DFT results

Calculations on SnSi4C5 (P3m1) with DFT (PBEsol) yield a bulk elastic modulus of 198 GPa.
With DFT (PBE), we obtain for monoclinic Al4B3P7 (Cm, #8) (+0.5% biaxial strain in the (001) plane) a volume of 16.7 Å³/atom.
Calculations on β-niobium oxyphosphate (Pnma, #62) (+2% uniaxial strain along [100], other dimensions held) with DFT (PBEsol) (remark: doubtful) yield a conduction-band effective mass of 0.82 m_e.
Calculations on orthorhombic Ge2NF (Pmn21, #31) with rev-vdW-DF2 yield a volume of 14.7 Å³/atom.
With GLLB-SC, we obtain for orthorhombic BaTeF6 (Fdd2, #43) (-2% uniaxial strain along [010]) a computed E_g (direct) of 8.201 eV.
Calculations on monoclinic Y4AsO4Cl (P2/m, #10) (+1% uniaxial strain along [010], other dimensions held) with DFT (LDA) yield a computed E_g (direct) of 1.273 eV.
With vdW-DF-C09, we obtain for tetragonal CoPtAgAl (P4mm, #99) (remark: doubtful: it includes the strain energy of another functional's geometry) a ΔE_f of -0.14 eV per atom.
Calculations on tetragonal TaNb2W4Al (P4/mmm, #123) (+3.6% biaxial strain in the (110) plane, other dimensions held) with DFT (PBE) yield a computed VBM–CBM gap of 0.00 eV.
Calculations on tetragonal RuCoNi (I4mm, #107) with DFT (PBEsol) yield an intraband plasma energy for polarisation parallel to the c axis of 5.119 eV, a mean ρ_0 × λ over crystal directions of 5.214 10⁻¹⁶ Ω m², a basal-plane ρλ of 4.498 10⁻¹⁶ Ω m² and a product of resistivity and electron mean free path along the c direction of 7.648 10⁻¹⁶ Ω m².
Calculations on trigonal Al3PAs2 (P3m1, #156) (-2.4% biaxial strain in the (0001) plane) with DFT (PBEsol) yield a static ε_r of 11.0.
Calculations on orthorhombic yttrium(III) selenide (Pnma, #62) (+2% biaxial strain in the (001) plane) with rev-vdW-DF2 yield an a-axis length of 11.33 angstrom, a cell parameter along the b axis of 4.085 angstrom, a unit-cell parameter c of 10.68 angstrom, a density of 5.577 g cm⁻³, an average nearest-neighbour interatomic distance of 2.913 angstrom and a shortest bond length from Y to its first coordination sphere of 2.877 angstrom. When unstrained Y2Se3 (Fddd) is measured, the density is 5.13 g/cm³.
Calculations on orthorhombic AlB3N3Sb (Pmm2, #25) with r²SCAN+D3(BJ) (remark: doubtful: it includes the strain energy of another functional's geometry) yield a ΔE_f of -0.22 eV per atom.
With DFT (PBE), we obtain for monoclinic HfSiC2 (Pm, #6) (on the lattice of TiSiC2) an average nearest-neighbour interatomic distance of 1.926 angstrom and an average nearest-neighbor distance at the 4-coordinate Hf site of 2.176 angstrom.
With DFT (PBE), we obtain for CoCuAl (F-43m) a volume of 14.2 Å³/atom.
With PBE+D4, we obtain for monoclinic AgAsO3 (C2/c, #15) a computed VBM–CBM gap of 0.80 eV.
Calculations on CdZrN2 (R-3m) with LAK yield a volume of 13.4 Å³/atom.
With GW (G0W0@PBE), we obtain for sinoite (disilicon dinitride oxide) (+3% biaxial strain in the (100) plane) a computed VBM–CBM gap of 6.66 eV.
With DFT (PBE), we obtain for zabuyelite (lithium carbonate) (C2/c, #15) (+1.6% biaxial strain in the (001) plane) a computed VBM–CBM gap of 5.08 eV. Experimentally, unstrained Li2CO3 (C2/c) has an optical gap of 7.5 eV (roughly, between 7.1 and 7.6 eV by the onset's assumed shape, at 295 K, by reflection electron energy loss spectroscopy).
With DFT (r2SCAN), we obtain for tetragonal barium iron niobate (I4/mmm, #139) a volume of 13.4 Å³/atom.
With AM05, we obtain for YInN2 (P4/mmm) a ΔE_f of -0.72 eV per atom.
With DFT (PBEsol), we obtain for trigonal PbSi2CGe2 (P3m1, #156) a N(E) within ~0.2 eV of E_F of 0.286 states/eV per atom.
With PET-MAD-S 1.6 (machine-learned potential), we obtain for trigonal TaNbCN (P3m1, #156) (-1.2% biaxial strain in the (10-10) plane) an E_strain of 3.279 meV/atom and a mean in-plane stress σ_∥ (positive = tensile) of -3.245 GPa.
Calculations on a sheet of Ga3P2N with DFT (PBEsol) yield an ionization potential of 4.93 eV.
With DFT (PBEsol), we obtain for cubic NaAg3I4 (P-43m, #215) (+1.5% biaxial strain in the (001) plane, other dimensions held) an orientationally averaged effective hole mass (harmonic average) of 0.543 m_e, an E_strain of 2.295 meV/atom and a mean in-plane stress σ_∥ (positive = tensile) of 0.733 GPa.